Calculations on the (10-10) surface of Mg2CdZn3O6 (P31m) (9.9 Å film) with DFT-r2SCAN yield a calculated smallest direct gap of 2.051 eV.
Calculations on a free-standing 2D crystal of hexagonal SSeSn (P63mc, #186) (layer count 2) with HSEsol yield a calculated smallest direct gap of 1.855 eV.
Calculations on the (10-10) surface of Na2LiF3 (P-3m1) (11.0 Å film) with WC yield a calculated smallest direct gap of 5.351 eV.
Calculations on alpha-germanium monoselenide (Pnma, #62) with DFT-HSE06 yield a calculated smallest direct gap of 1.450 eV. Experimentally, it has a smallest direct gap of 1.21 eV (orthorhombic layered, 300 K, photoreflectance).